Benchmark for Na3H5Se4O16 (P-1)

### Volume
| source | value | notes |
|---|---|---|
| r²SCAN | 12.49 Å³/atom | calculated |
| experiment | 12.28 Å³/atom | diffraction |